{"compound": "half-Heusler SnPtMn", "method": "LDA", "density of electronic states g(E) within roughly 0.4 eV on either side of the Fermi level [states/eV per atom]": 0.560, "spin polarisation of the electronic states near the Fermi level [%]": -4.92, "maximum site-projected spin moment [μ_B]": 3.376, "observed": "ordered moment = 3.52 μB (cubic half-Heusler, for Mn, 2 K, powder neutron diffraction)"}
{"compound": "TiNbO4", "space_group": "Cmmm", "method": "PBE", "remark": "doubtful: the average over energy may be far from the value at the Fermi level itself, and can even change the other way", "density of electronic states g(E) within roughly 0.4 eV on either side of the Fermi level [states/eV per atom]": 0.467}
{"compound": "Si5C3", "space_group": "P1", "system": "neutral Si vacancy (next to 4 C), 32-atom simulation cell", "method": "LDA", "density of electronic states g(E) within roughly 0.4 eV on either side of the Fermi level [states/eV per atom]": 0.119}
{"compound": "simple cubic Ge", "space_group": "Pm-3m", "method": "PBEsol", "density of electronic states g(E) within roughly 0.4 eV on either side of the Fermi level [states/eV per atom]": 0.463}
{"compound": "Ge7Si", "space_group": "R3", "system": "Sb substituting for Ge (site 2 of 3), 14.3% Sb", "method": "LDA", "density of electronic states g(E) within roughly 0.4 eV on either side of the Fermi level [states/eV per atom]": 0.324}
{"compound": "Cr", "space_group": "Im-3m", "system": "neutral Cr vacancy, 32-atom cell", "method": "optB86b-vdW", "density of electronic states g(E) within roughly 0.4 eV on either side of the Fermi level [states/eV per atom]": 0.789}
{"compound": "ordered Sn0.375Ge0.625", "space_group": "R3m", "system": "neutral Ge vacancy (site 4 of 5), 32-atom simulation cell", "method": "PBE", "density of electronic states g(E) within roughly 0.4 eV on either side of the Fermi level [states/eV per atom]": 0.231}
{"compound": "MoTiC", "space_group": "P3m1", "system": "N atom occupying a C lattice site, substitution level 1/9", "method": "SCAN", "density of electronic states g(E) within roughly 0.4 eV on either side of the Fermi level [states/eV per atom]": 0.481}
{"compound": "L12 AgAu3", "space_group": "Pm-3m", "system": "Li substituting for Ag, 1 in 8", "method": "PBEsol", "density of electronic states g(E) within roughly 0.4 eV on either side of the Fermi level [states/eV per atom]": 0.289}
{"compound": "IrTeSe", "space_group": "Cm", "method": "LDA", "density of electronic states g(E) within roughly 0.4 eV on either side of the Fermi level [states/eV per atom]": 0.275}
{"compound": "Cd4RbAs3", "space_group": "R-3m", "method": "PBE", "density of electronic states g(E) within roughly 0.4 eV on either side of the Fermi level [states/eV per atom]": 0.064}
{"compound": "ThCr2Si2-type Rh2BaAs2", "system": "Sr atom occupying a Ba lattice site, substitution level 1/5", "method": "r²SCAN", "density of electronic states g(E) within roughly 0.4 eV on either side of the Fermi level [states/eV per atom]": 0.655}
{"compound": "TaTi3Si2Ge2", "space_group": "Pmmm", "method": "r²SCAN", "density of electronic states g(E) within roughly 0.4 eV on either side of the Fermi level [states/eV per atom]": 0.528}
{"compound": "MoTaS4", "space_group": "P-6m2", "system": "at a (0001) biaxial strain of -1%", "method": "PBE+D3(BJ)", "remark": "doubtful", "density of electronic states g(E) within roughly 0.4 eV on either side of the Fermi level [states/eV per atom]": 0.324}
{"compound": "rock-salt BiY", "method": "PBEsol", "density of electronic states g(E) within roughly 0.4 eV on either side of the Fermi level [states/eV per atom]": 0.167}
{"compound": "NbHfCP", "space_group": "P4/mmm", "method": "PBEsol", "density of electronic states g(E) within roughly 0.4 eV on either side of the Fermi level [states/eV per atom]": 0.442, "highest Γ-point phonon frequency of the simulation cell [cm^-1]": 462.8}